We ran r²SCAN0 on NaAsSe2 (Pbca) and found that its formation energy is -0.68 eV per atom.
We ran SCAN on xenotime yttrium phosphate (I4_1/amd) and found that its theoretical least direct gap is 6.78 eV. In experiments on it, the band gap is 8.1 eV.
We ran HSE06, corrected for spin-orbit coupling on shandite Co3Sn2S2 and found that its formation energy is -0.29 eV per atom.
When rock-salt hafnium carbide is calculated with PET-OMat (a learned potential that was trained on PBE), at its own relaxed structure and not DFT's, the formation energy is -0.95 eV per atom. Measurements on HfC (Fm-3m) find a formation enthalpy of -230.3 kJ/mol (B1, 298 K).
When molybdenum sesquisulfide (Mo2S3) (P2_1/m) is calculated with DFT (PBE), the volume is 16.7 Å³ per atom. Experiment gives Mo2S3 (P21/m) a volume of 16.48 Å³/atom (diffraction).
We ran DFT (r2SCAN) on C15 ZrCr2 and found that its cohesive energy is 4.09 eV per atom.
When LaRh (Cmcm) is calculated with vdW-DF2, the volume is 26.4 Å³ per atom.
When Li2In2SiSe6 (Cc) (geometry optimized at the r²SCAN+rVV10 level) is calculated with r²SCAN with spin-orbit coupling, the theoretical band gap is 1.94 eV. In the lab, it shows an optical gap of 2.54 eV (at an unstated temperature).
When zirconium dodecaboride (ZrB12) (Fm-3m) is calculated with B3LYP, the elastic constant C33 is 436 GPa, the elastic constant C44 is 260 GPa and the elastic constant C66 is 260 GPa. When it is measured, the C44 is 265 GPa (low-temperature measurement).
We ran MS2 on tetragonal thallium indium diselenide and found that its volume is 27.9 Å³ per atom. When it is measured, the volume is 27.90 Å³/atom (diffraction).
We ran HSEsol on dysprosium gallium garnet (Dy3Ga5O12) and found that its lattice constant a is 12.168 Å. In experiments on Dy3Ga5O12 (Ia-3d), a = 12.307 Å (garnet, 298 K).
We ran DFT (PBE) on Ga4SnSe7 (Pc) and found that its volume is 28.2 Å³ per atom. As measured, it has a volume of 26.25 Å³/atom (293 K, diffraction).